Computed values

- In5GaNAs5 in Cm, +1.5% uniaxial strain along [001]: LDA energy difference ΔE with respect to the unstrained lattice 1.075 meV atom⁻¹, uniaxial stress σ (positive in tension) 0.947 GPa
- AgLu in Pm-3m: PBE compression modulus 74 GPa
- β′-ZnAg in Pm-3m: r²SCAN density of states within about 0.2 eV of the Fermi energy 0.234 states/eV per atom, average electron speed at the Fermi level 14.67 10⁵ m/s
- PbGeS2Se2, nanosheet: PBEsol density of states within about 0.2 eV of the Fermi energy 0.267 states/eV per atom, in-plane ⟨Y2D⟩ 43.79 N/m
- HfTiO4 in I-4m2, +1% biaxial strain in the (001) plane: LDA+U calculated Eg^dir 2.790 eV
- Mo4ZrHfN6 in P312, (0001) plane strained biaxially by -0.5%: r2SCAN+SOC density of states within about 0.4 eV of the Fermi energy 0.297 states/eV per atom
- ZrSrO3 in Imma, (001) plane strained biaxially by -1.6%: PBE a 5.763 Å, b 8.092 Å, lattice parameter c 5.925 Å, crystallographic density Dx 5.453 g/cm3, average nearest-neighbour interatomic distance 2.175 Å, min. Zr–1NN distance 2.084 Å; vs lab value: unstrained ZrSrO3 (Pnma): density 5.48 g/cm³
- Fe9PtPdNi in Amm2, -4.5% biaxial strain in the (100) plane, other dimensions held: PBEsol (remark: doubtful) energy difference ΔE with respect to the unstrained lattice 52.11 meV atom⁻¹
- GaAlP2 in R3m, -1.2% biaxial strain in the (0001) plane: PBEsol a 3.811 Å, lattice parameter c 38.02 Å, crystallographic density Dx 3.306 g/cm3, average nearest-neighbour interatomic distance 2.344 Å, min. Ga–1NN distance 2.341 Å, largest Ga–ligand distance in the first coordination shell 2.356 Å
- Cr2Hf5WN8 in Cm: MACE-MPA-0 (machine-learned potential) (remark: not the ground state; doubtful) min. optical phonon freq. at Γ (imag. as negative) 64.13 cm⁻¹
- ordered Ga1.5Al0.5O3 in Cm, (100) plane strained biaxially by -0.8%: HSE06@PBE calculated Eg 4.27 eV; vs lab value: Ga1.5Al0.5O3 (alloy, monoclinic beta, C2/m): band gap 5.15 eV (film, XPS energy loss onset)
- TiReSe4 in P-6m2: r2SCAN+rVV10 (remark: doubtful: it includes the strain energy of another functional's geometry) formation energy -0.67 eV/atom
- Cd6SeSTe4 in P3, uniaxially strained by +1.2% along [1-100]: r²SCAN strain averaged over the two transverse directions -0.419 %
- NiTiSi4 in R-3m: PBEsol density of states within about 0.2 eV of the Fermi energy 0.340 states/eV per atom
- alpha′-Ag3In in Pm-3m: PBEsol ν_VRH 0.380, longitudinal acoustic velocity (polycrystalline average) 3.686 km/s, polycrystalline shear wave velocity 1.620 km/s, θD from the mean sound velocity 208.8 K
- MoW2O9 in Cmmm, (001) plane strained biaxially by -0.5%: PBE calculated Eg^dir 1.037 eV